FeHf2Zn (P4/mmm, no. 123) by PBEsol => elastic stiffness coefficient c12 99.68 GPa, elastic stiffness coefficient c13 115.7 GPa, elastic stiffness coefficient c33 192.6 GPa, elastic stiffness coefficient c44 52.26 GPa, largest on-site spin moment 0.683 Bohr magnetons, magnetocrystalline anisotropy energy (positive for an easy axis) -0.020 meV per atom
NbFeIr2 (P4/mmm) by PBEsol => elastic stiffness coefficient c12 192.6 GPa, elastic stiffness coefficient c13 220.3 GPa, elastic stiffness coefficient c33 477.5 GPa, elastic stiffness coefficient c44 215.3 GPa, largest on-site spin moment 1.224 Bohr magnetons, Voigt-Reuss-Hill Poisson ratio ν_VRH 0.250
Ni (Fm-3m, no. 225) by r2SCAN+rVV10 => elastic stiffness coefficient c12 178.4 GPa, elastic stiffness coefficient c44 148.8 GPa, largest on-site spin moment 0.720 Bohr magnetons, Voigt-Reuss-Hill Poisson ratio ν_VRH 0.291, isotropic aggregate VP 6.285 km/s, S-wave velocity of the polycrystalline material 3.414 km/s; vs observed: C12 150.8 GPa (0 K), C44 125 GPa (cubic, single crystal, 298 K), ordered moment 0.6 μB (fcc, for Ni, 0 K, neutron diffraction), Poisson's ratio 0.309 (polycrystal, drawn rod, static lateral contraction), longitudinal speed of sound 5.83 km/s, transverse speed of sound 3000 m/s (298 K)
Heusler MnCo2Si (Fm-3m) by PBEsol => elastic stiffness coefficient c12 192.8 GPa, elastic stiffness coefficient c44 159.7 GPa, largest on-site spin moment 2.932 Bohr magnetons, Voigt-Reuss-Hill Poisson ratio ν_VRH 0.289, isotropic aggregate VP 7.227 km/s, S-wave velocity of the polycrystalline material 3.934 km/s; vs observed: ordered moment 3.6 μB (L21, for Mn)
L12 CrPt3 by PBEsol => elastic stiffness coefficient c12 206.2 GPa, elastic stiffness coefficient c44 135.2 GPa, largest on-site spin moment 2.686 Bohr magnetons, Voigt-Reuss-Hill Poisson ratio ν_VRH 0.312, isotropic aggregate VP 4.764 km/s, S-wave velocity of the polycrystalline material 2.491 km/s; vs observed: ordered moment 2.22 μB (for Cr, 300 K, ordered alloy)
Fe3Ge (Fm-3m) by PBEsol => elastic stiffness coefficient c12 199.3 GPa, elastic stiffness coefficient c44 145.8 GPa, largest on-site spin moment 2.521 Bohr magnetons, Voigt-Reuss-Hill Poisson ratio ν_VRH 0.335, isotropic aggregate VP 6.103 km/s, S-wave velocity of the polycrystalline material 3.041 km/s; vs observed: Fe3Ge (Pm-3m): ordered moment 2.2 μB (for Fe, by magnetisation measurements)
MoNi2Rh (P4/mmm, no. 123) by PBEsol => elastic stiffness coefficient c12 211.7 GPa, elastic stiffness coefficient c13 220.6 GPa, elastic stiffness coefficient c33 331.8 GPa, elastic stiffness coefficient c44 150.2 GPa, largest on-site spin moment 0.215 Bohr magnetons, Voigt-Reuss-Hill Poisson ratio ν_VRH 0.339
Ru3Ge (Pm-3m) by r²SCAN => elastic stiffness coefficient c12 194.3 GPa, elastic stiffness coefficient c44 16.01 GPa, largest on-site spin moment 1.147 Bohr magnetons, Voigt-Reuss-Hill Poisson ratio ν_VRH 0.467, isotropic aggregate VP 4.464 km/s, S-wave velocity of the polycrystalline material 1.112 km/s
rock-salt PuSb by PBEsol => elastic stiffness coefficient c12 4.35 GPa, elastic stiffness coefficient c44 14.73 GPa, largest on-site spin moment 4.998 Bohr magnetons, Voigt-Reuss-Hill Poisson ratio ν_VRH 0.280, isotropic aggregate VP 3.240 km/s, S-wave velocity of the polycrystalline material 1.793 km/s; vs observed: ordered moment 0.63 μB (for Pu)
Co3Ga (Fm-3m, no. 225) by r²SCAN => elastic stiffness coefficient c12 153.4 GPa, elastic stiffness coefficient c44 128.3 GPa, largest on-site spin moment 2.064 Bohr magnetons, Voigt-Reuss-Hill Poisson ratio ν_VRH 0.308, isotropic aggregate VP 5.614 km/s, S-wave velocity of the polycrystalline material 2.956 km/s
Fe2HfIn (P4/mmm, no. 123) by LDA => elastic stiffness coefficient c12 121.0 GPa, elastic stiffness coefficient c13 152.1 GPa, elastic stiffness coefficient c33 250.6 GPa, elastic stiffness coefficient c44 100.6 GPa, largest on-site spin moment 0.539 Bohr magnetons, magnetocrystalline anisotropy energy (positive for an easy axis) 0.033 meV per atom
FeH3 (Pm-3m, no. 221) by PBEsol => elastic stiffness coefficient c12 104.8 GPa, elastic stiffness coefficient c44 125.4 GPa, Voigt-Reuss-Hill Poisson ratio ν_VRH 0.236, isotropic aggregate VP 8.703 km/s, S-wave velocity of the polycrystalline material 5.117 km/s, Debye temperature (elastic) 1035 K
AuCu3-type UPb3 (Pm-3m) by r²SCAN (remark: not the ground state; doubtful: the cell isn't fully relaxed) => elastic stiffness coefficient c12 71.13 GPa, elastic stiffness coefficient c44 35.33 GPa, largest on-site spin moment 2.571 Bohr magnetons, Voigt-Reuss-Hill Poisson ratio ν_VRH 0.371; vs observed: ordered moment 1.7 μB (AuCu3 type, for U, neutron diffraction or Mössbauer)
Al3CeFe2 (P6/mmm, no. 191) by PBEsol (remark: not the ground state) => elastic stiffness coefficient c12 71.21 GPa, elastic stiffness coefficient c13 53.03 GPa, elastic stiffness coefficient c33 167.1 GPa, elastic stiffness coefficient c44 82.85 GPa, Voigt-Reuss-Hill Poisson ratio ν_VRH 0.229, isotropic aggregate VP 5.566 km/s
MnTiV2 (Fm-3m, no. 225), keeping the TiV2Mo lattice by r²SCAN (remark: doubtful) => elastic stiffness coefficient c12 45.72 GPa, elastic stiffness coefficient c44 94.33 GPa, largest on-site spin moment 3.121 Bohr magnetons, Voigt-Reuss-Hill Poisson ratio ν_VRH 0.164, isotropic aggregate VP 6.376 km/s, S-wave velocity of the polycrystalline material 4.042 km/s
Nb2Ru3Ti2W (P4mm, no. 99) by PBEsol (remark: doubtful) => elastic stiffness coefficient c12 178.9 GPa
AlMn2Pt (P4/mmm, no. 123) by r²SCAN (remark: not the ground state) => elastic stiffness coefficient c12 143.4 GPa, elastic stiffness coefficient c13 102.2 GPa, elastic stiffness coefficient c33 240.1 GPa, elastic stiffness coefficient c44 109.5 GPa, largest on-site spin moment 3.797 Bohr magnetons, Voigt-Reuss-Hill Poisson ratio ν_VRH 0.284
GaMn2Nb (Fm-3m, no. 225) by r²SCAN => elastic stiffness coefficient c12 95.49 GPa, elastic stiffness coefficient c44 95.16 GPa, largest on-site spin moment 3.471 Bohr magnetons, Voigt-Reuss-Hill Poisson ratio ν_VRH 0.284, isotropic aggregate VP 5.007 km/s, S-wave velocity of the polycrystalline material 2.752 km/s
VRuFe2 (P4/mmm) by PBEsol => elastic stiffness coefficient c12 233.9 GPa, elastic stiffness coefficient c13 185.2 GPa, elastic stiffness coefficient c33 317.6 GPa, elastic stiffness coefficient c44 172.1 GPa, largest on-site spin moment 1.244 Bohr magnetons, Voigt-Reuss-Hill Poisson ratio ν_VRH 0.291
Cr6PSn (Pm-3, no. 200) by r²SCAN => elastic stiffness coefficient c12 126.6 GPa, elastic stiffness coefficient c44 94.85 GPa
Co2GeV (Fm-3m, no. 225) by r²SCAN => elastic stiffness coefficient c12 188.7 GPa, elastic stiffness coefficient c44 138.3 GPa, largest on-site spin moment 1.195 Bohr magnetons, Voigt-Reuss-Hill Poisson ratio ν_VRH 0.320
FePd3 (I4/mmm) by LDA => elastic stiffness coefficient c12 196.0 GPa, elastic stiffness coefficient c13 189.5 GPa, elastic stiffness coefficient c33 290.5 GPa, elastic stiffness coefficient c44 115.6 GPa, largest on-site spin moment 3.162 Bohr magnetons, magnetocrystalline anisotropy energy (positive for an easy axis) -0.046 meV per atom; vs observed: FePd3 (AuCu3 type, Pm-3m): ordered moment 2.73 μB (for Fe, literature value, atomic order possibly incomplete)
CoPbRhTi (F-43m, no. 216) by PBEsol (remark: not the ground state) => elastic stiffness coefficient c12 170.4 GPa, elastic stiffness coefficient c44 65.12 GPa, largest on-site spin moment 1.290 Bohr magnetons, Voigt-Reuss-Hill Poisson ratio ν_VRH 0.439, isotropic aggregate VP 4.209 km/s, S-wave velocity of the polycrystalline material 1.385 km/s
CCr2Sn (R3m, no. 160) by r²SCAN => elastic stiffness coefficient c12 68.77 GPa, elastic stiffness coefficient c13 28.08 GPa, elastic stiffness coefficient c33 203.5 GPa, elastic stiffness coefficient c44 51.52 GPa, largest on-site spin moment 2.422 Bohr magnetons, Voigt-Reuss-Hill Poisson ratio ν_VRH 0.218
CrF2O (P4/mmm, no. 123) by LDA (remark: not the ground state) => elastic stiffness coefficient c12 14.63 GPa, elastic stiffness coefficient c13 30.11 GPa, elastic stiffness coefficient c33 590.7 GPa, elastic stiffness coefficient c44 52.77 GPa, largest on-site spin moment 1.786 Bohr magnetons, Voigt-Reuss-Hill Poisson ratio ν_VRH 0.275
HfMnSb2 (P-3m1, no. 164) by PBEsol => elastic stiffness coefficient c12 47.23 GPa, elastic stiffness coefficient c13 60.66 GPa, elastic stiffness coefficient c33 128.5 GPa, elastic stiffness coefficient c44 92.95 GPa, largest on-site spin moment 3.142 Bohr magnetons, Voigt-Reuss-Hill Poisson ratio ν_VRH 0.239
rock-salt GeS (Fm-3m, no. 225), at 2 GPa by r2SCAN+rVV10 (remark: doubtful) => elastic stiffness coefficient c12 15.34 GPa, Voigt-Reuss-Hill Poisson ratio ν_VRH 0.224
Co3Si (Pm-3m, no. 221) by PBEsol => elastic stiffness coefficient c12 206.0 GPa, elastic stiffness coefficient c44 182.4 GPa, largest on-site spin moment 0.371 Bohr magnetons, Voigt-Reuss-Hill Poisson ratio ν_VRH 0.281
FeIr3 (Pm-3m, no. 221) by PBEsol => elastic stiffness coefficient c12 238.5 GPa, elastic stiffness coefficient c44 282.6 GPa, largest on-site spin moment 0.769 Bohr magnetons, Voigt-Reuss-Hill Poisson ratio ν_VRH 0.230, isotropic aggregate VP 5.849 km/s, S-wave velocity of the polycrystalline material 3.464 km/s
B2 PuS by PBEsol => elastic stiffness coefficient c12 58.78 GPa, elastic stiffness coefficient c44 48.09 GPa, Voigt-Reuss-Hill Poisson ratio ν_VRH 0.274, isotropic aggregate VP 3.661 km/s, S-wave velocity of the polycrystalline material 2.042 km/s, Debye temperature (elastic) 252.7 K
MnPt2Zr (P4/mmm, no. 123) by PBEsol => elastic stiffness coefficient c12 159.1 GPa, elastic stiffness coefficient c13 156.3 GPa, elastic stiffness coefficient c33 359.3 GPa, elastic stiffness coefficient c44 119.8 GPa, largest on-site spin moment 2.943 Bohr magnetons, orbital moment m_orb of the most strongly magnetic element 0.034 Bohr magnetons
PdNi2Zn (P4/mmm), on the lattice of PdNi2Al by PBEsol => elastic stiffness coefficient c12 176.4 GPa, elastic stiffness coefficient c13 163.7 GPa, elastic stiffness coefficient c33 239.4 GPa, elastic stiffness coefficient c44 102.8 GPa, largest on-site spin moment 0.487 Bohr magnetons, Voigt-Reuss-Hill Poisson ratio ν_VRH 0.345